| compound | space group | theory | result | expt. |
|---|---|---|---|---|
| Na3WO4Cl | P21, No. 4 | r2SCAN | theoretical min. direct gap 5.28 eV | - |
| TlBiO2(NO3)2 | P2/c, No. 13 | HSE06 | theoretical min. direct gap 2.89 eV | - |
| KNaSiO3 | P21 | HSE06 | theoretical min. direct gap 5.93 eV | - |
| CrUO5(SO4) | P-1, No. 2 | HSE06 | theoretical min. direct gap 3.36 eV | - |
| CdGaAlTe4 | I-4, No. 82 | HSE06 | theoretical min. direct gap 1.62 eV | - |
| alpha-aluminum trifluoride | - | HSE06 | theoretical min. direct gap 10.71 eV | band gap = 11.0 eV (approximate value) |
| GeS2 | P42/nmc | r²SCAN+rVV10 | theoretical min. direct gap 1.73 eV | - |
| LiLa2VO6 | R-3, No. 148 | HSE06 | theoretical min. direct gap 3.43 eV | - |
| sodium hexafluorohafnate(IV) | P-1, No. 2 | r2SCAN | theoretical min. direct gap 7.87 eV | - |
| HgTh(AsO4)2 | I-4m2 | HSE06 | theoretical min. direct gap 4.22 eV | - |
| Li2PdCl6 | C2/m, No. 12 | HSE06 | theoretical min. direct gap 2.22 eV | - |
| Tl2Cu2GeS4 | P2/c | HSE06+D3 | theoretical min. direct gap 1.68 eV; ρ 6.57 g/cm^3; decomposition energy (negative if stable) 7 meV per atom | - |
| CaMg2F6 | Pnma, No. 62 | HSE06 | theoretical min. direct gap 9.52 eV; ρ 3.12 g/cm^3 | - |
| ordered Sn0.5Ge0.5S | P21/m, No. 11 | rev-vdW-DF2 | theoretical min. direct gap 0.71 eV | - |
| Na3YO2(OH)2 | R-3m, No. 166 | HSE06 | theoretical min. direct gap 5.50 eV | - |
| vanadyl arsenate | P4/n, No. 85 | HSE06 | theoretical min. direct gap 3.89 eV | - |
| cesium enneachlorodithallate(III) | P-3m1, No. 164 | HSE06 | theoretical min. direct gap 1.86 eV | - |
| Nb3BrCl6 | I4/mmm, No. 139 | HSE06 | theoretical min. direct gap 0.94 eV | - |
| Zn3(BO3)2 | Pnnm | HSE06 | theoretical min. direct gap 4.75 eV | - |
| TaCoGe | F-43m, No. 216 | HSE06 | theoretical min. direct gap 2.29 eV | - |
| Ba2CuO2Br | R-3m, No. 166 | HSE06 | theoretical min. direct gap 3.82 eV | - |
| CdCl2 | C2/m | HSE06 | theoretical min. direct gap 4.59 eV | CdCl2 (R-3m): band gap = 6.4 eV (single crystal, near-normal-incidence reflectance) |
| RbBiF4 | P4/mmm | r2SCAN | theoretical min. direct gap 5.41 eV | - |
| Ca2Y3H13 | C2/m, No. 12 | r2SCAN | theoretical min. direct gap 1.50 eV | - |